Simulation summary

When CdInAlO4 [Imma] (+1.2% biaxial strain in the (001) plane) is calculated with PET-OMat-S (machine-learned potential), the volume is 12.7 Å³ per atom.

In experiments on SrZrO3 (Pnma), the volume is 13.79 Å³/atom (diffraction). We ran PET-OMAD-S+D3(BJ) (machine-learned potential) on cubic SrZrO$_{3}$ and found that its volume is 13.8 Å³ per atom.

We ran PBEsol on HgMnSe$_{2}$ [P3m1] and found that its density is 6.468 g/cm³, its mean distance to the nearest neighbour is 2.540 Å, its lattice constant a is 4.236 Å, its lattice constant c is 6.831 Å and its mean distance from the Mn site to its 4 nearest neighbours is 2.526 Å.

We ran SevenNet-l3i5 (machine-learned potential) on Li$_{2}$PtGa [F$\bar{4}$3m] ((110)-plane biaxial strain: +3%, cell clamped out of plane) and found that its energy relative to the unstrained cell is 12.28 meV/atom and its mean in-plane stress, positive in tension is 4.293 GPa.